Crystal & Space group & System & observed & Method & Remark & Result \\
\hline
MgPt2Al & I4/mmm & neutral Al vacancy, 32-atom cell & - & r²SCAN & - & density of states within about 0.4 eV of the Fermi level 0.213 states/eV per atom \\
cubic Ra2ZrSnO6 & #225 & Rb-on-Ra substitution, 1 in every 8 substituted & - & HSE06 & - & calculated widest gap near the Fermi level 4.806 eV; largest spin moment on one atom 0.044 μB \\
kesterite-type Cu2ZnSnSe4 & - & Lu-on-Sn substitution, 1 in every 4 substituted & - & r²SCAN & - & lattice constant a 5.685 Å; lattice constant c 11.49 Å; mean distance from the doped site to its 4 nearest neighbours 2.658 Å; change in volume per atom 0.485 % \\
monoclinic Hf3S5Se & #8 & - & - & r2SCAN+D3(BJ) & doubtful & mean electron mass 0.60 m_e \\
hexagonal K2HfH6 & #189 & Rb-on-K substitution, 25% Rb doping & - & DD-PBE0 & - & calculated widest gap near the Fermi level 5.783 eV; calculated gap between filled and empty levels 5.783 eV \\
hexagonal LaZnIn & #186 & Sn-on-In substitution, 1 in every 8 substituted & - & vdW-DF2 & doubtful: it includes the strain energy of another functional's geometry & substitution energy -0.2 eV \\
rhombohedral BaNiCu2(11-20) & #160 & 4.2 Å thin film & - & HSE06 & - & density of states within about 0.2 eV of the Fermi level 0.411 states/eV per atom \\
tetragonal Mg4IrCu & #97 & - & - & PBEsol & - & density of states within about 0.4 eV of the Fermi level 0.288 states/eV per atom \\
Ta4TiPt3 & Cmmm & - & - & HSE06 & - & calculated band gap 0.0 eV \\
trigonal TiMoS2Se2 & #156 & neutral Ti vacancy, supercell size: 24 atoms & - & r2SCAN+D3(BJ) & doubtful: the cell, or its vacuum, may be too small for this result & mean outward shift of the defect site's first shell of neighbours 0.169 Å; largest shift of a host atom 1.566 Å \\
tetragonal TiTa8(110) & #139 & 13.9 Å thin film & - & r²SCAN & - & surface energy 2.5 J/m2 \\
monoclinic MgZn7Se2Te6 & #8 & Cu-on-Zn substitution (site 6 of 7), 1 in every 14 substituted & - & PET-OMAD-S (machine-learned potential) & - & substitution energy 1.1 eV \\
stannite-type Cu2CdSnTe4 & - & Mn-on-Cd substitution, 1 in every 4 substituted & - & PBEsol+DMFT & - & largest lasting moment of a d shell in the paramagnet 4.800 μB; largest instantaneous moment of a d shell 4.822 μB \\
tetragonal KNa2NiO2 & #139 & - & - & LDA+U & doubtful: the average over energy may be far from the value at the Fermi level itself, and can even change the other way & density of states within about 0.4 eV of the Fermi level 0.447 states/eV per atom \\
orthorhombic AgAsS(001) & #62 & 8.9 Å thin film & - & r²SCAN & - & mean distance to the nearest neighbour 2.265 Å; distance between the film's outermost nuclei 7.933 Å; shortest distance between two atoms 2.128 Å \\
monoclinic Hf3ZrS4Te4 & #6 & 2D sheet, number of layers: 2 & - & rev-vdW-DF2 & - & density of states within about 0.2 eV of the Fermi level 0.143 states/eV per atom \\
tetragonal InSn2Sb3 & #139 & Se-on-Sb substitution (next to 1 In and 5 Sn), 1 in every 15 substituted & - & LDA & doubtful: it includes the strain energy of another functional's geometry & substitution energy -0.8 eV \\
Cd3HgSe3S & Amm2 & - & - & MS2 & - & hole mass (harmonic mean over directions) 0.148 m_e; energy of mixing from Cd3HgS4 and Cd3HgSe4 in the Amm2 structure 10.41 meV/atom \\
triclinic V2AgO6 & #2 & - & - & PBEsol & - & bulk modulus 37 GPa \\
Ti5Nb2 & C2/c & - & - & HSE06 & - & calculated band gap 0.0 eV \\
trigonal Cs3Bi2Cl9(0001) & #150 & 9.4 Å thin film & bulk Cs3Bi2Cl9 (Pnma): smallest direct gap 4.42 eV (295 K, continuum onset) & r²SCAN & - & calculated smallest direct gap 3.645 eV \\
cubic AuAgSb(110) & #216 & 4.5 Å thin film & - & MGGAC & - & work function 4.9 eV \\
rhombohedral NiSnBi & #166 & - & - & LDA & - & calculated band gap 0.0 eV \\
rhombohedral ScZr4Se8 & #166 & neutral Se vacancy (3-fold site), 26-atom host supercell, chemical potentials taken from the elemental phases & - & HSE06 & doubtful: it includes the strain energy of another functional's geometry & defect formation energy 4.0 eV \\
orthorhombic Hf2TiIrO8 & #35 & - & - & r²SCAN & - & calculated band gap 0.0 eV \\
tetragonal Rb4IrO4(100) & #87 & 16.3 Å thin film & - & r2SCAN+D3(BJ)-ATM & not the ground state & net moment 0.3 μB/atom \\
monoclinic Cd2SnO4(010) & #12 & 8.2 Å thin film & - & HSE06 & - & electron affinity 4.4 eV \\
monoclinic NbRh(010) & #11 & 13.6 Å thin film & - & HSE03 & doubtful: it includes the strain energy of another functional's geometry & surface energy 2.5 J/m2 \\
monoclinic Nb3Mo5CN7 & #6 & neutral Nb antisite on the Mo site (site 2 of 5), supercell size: 32 atoms & - & r2SCAN+SOC & - & density of states within about 0.4 eV of the Fermi level 0.281 states/eV per atom \\
tetragonal Au4Ag4Sn & #139 & - & - & PBEsol & - & density of states within about 0.4 eV of the Fermi level 0.284 states/eV per atom \\
Sr2AlNbO6 & Fm-3m & Pd substituting for Nb, 1 in 4 & - & r2SCAN+rVV10 & doubtful: the moment doesn't fit the electron count, so bands are partly filled on this k-mesh & net spin moment of the cell 0.863 μB; largest spin moment on one atom 0.131 μB \\
PtSTe & P21/m & (001) surface, 13.4 Å film & - & vdW-DF2 & - & density of states within about 0.2 eV of the Fermi level 0.297 states/eV per atom \\